DFT results

Task: estimate the r²SCAN result for NaTbSi2O6 (space group P-1).
Answer: density 3.94 g/cm³ and energy above competing phases 1 meV/atom

Task: estimate the r2SCAN+rVV10 result for Ga4SnSb2S (space group I-42m).
Answer: net magnetic moment 0.00 μB per atom

Task: estimate the r2SCAN+rVV10 result for Sb8Se3 (space group R-3m, No. 166).
Answer: shear modulus 24 GPa and Young's modulus 59 GPa

Q: What does r²SCAN give for interstitial F in orthorhombic NbCaO3?
A: The binding energy of one added F atom is 3.35 eV, the volume that one added F atom takes up is 4.3 Å³ and the change of the cell's net moment with one F atom added is 0.63 μB.

Task: estimate the HSE result for HoRhO3 (space group Pnma) (remark: 4f levels left out).
Answer: calculated band gap 2.70 eV

Task: estimate the r2SCAN+rVV10 result for Pt2InSb (space group P-6m2).
Answer: bulk modulus 148 GPa

Task: estimate the r²SCAN result for CuNi2Ca2(001) (space group Immm, No. 71) (without spin polarization).
Answer: work function 2.26 eV

Q: What does r²SCAN give for Lu3Sm (space group P6_3/mmc, No. 194) (remark: 4f moments left out; the magnetic order is undecided)?
A: The net magnetic moment is 0.54 μB per atom.

In experiments on TaTe4 (P4cc), the volume is 28.89 Å³/atom (diffraction).
Task: estimate the GGA-PBEsol result for TaTe4 (tantalum tetratelluride) (space group P4/mcc, No. 124).
Answer: volume 28.6 Å³ per atom

Q: What does r²SCAN give for Li3GdS3 (space group P-31m)?
A: The volume is 19.5 Å³ per atom.

Task: estimate the r²SCAN result for Ti4O(100) (space group Pm-3m, No. 221).
Answer: surface energy 1.76 J/m²

Q: What does HSE give for Ga4Ge2O8(OH)F3 (space group Pc)?
A: The calculated least direct gap is 5.00 eV.